## wurtzite Si0.5Ge0.5, (11-20) slab, hydrogen-terminated film, 7.8 Å thick
LDA results
conduction band minimum below the vacuum level: 3.34 eV

## Al3P2As in P1, #1, neutral aluminum self-interstitial, 24 atoms per supercell, pure elements as reference
LAK results
remark: doubtful: it includes the strain energy of another functional's geometry
E_f: 4.75 eV

## Mg5CdO6 in C2/m, (100) surface, 9.2 Å film
r2SCAN results
conduction band minimum below the vacuum level: 3.11 eV

## Ga6TeSe5 in Cm, #8
LDA results
orientationally averaged effective hole mass (harmonic average): 0.198 m_0

## WSeTe in P63mc, #186, two-dimensional structure, 1-layer-thick film
PBE+D3(BJ) results
mean nearest-neighbour distance: 2.604 Å
vertical distance between the top and bottom atoms: 3.513 Å
cell length a: 3.390 Å

## MgGe2O5 in Cmcm, #63
SevenNet-l3i5 (machine-learned potential) results
K_0: 159 GPa

## TaAsBr in R3m, #160, two-dimensional structure, 1-layer-thick film
PBE+D3(BJ) results
electronic density of states near the Fermi level (within about 0.2 eV): 1.047 states/eV per atom

## AlSb in F-43m
r2SCAN results
Hill-averaged shear modulus G_H: 32.66 GPa
Hill Young's modulus E_H: 82.05 GPa
C11: 86.55 GPa
C12: 40.78 GPa
C44: 41.46 GPa
ν_VRH: 0.256
experiment: shear modulus = 31.1 GPa (zincblende, isotropic polycrystal average), Young's modulus = 83 GPa (polycrystal, 298 K), C11 = 89.39 GPa (sphalerite, 300 K, ultrasonic wave propagation), C12 = 43.4 GPa (single crystal, 300 K), C44 = 41.55 GPa (sphalerite, 300 K, ultrasonic wave propagation), Poisson's ratio = 0.268 (isotropic average of measured elastic constants)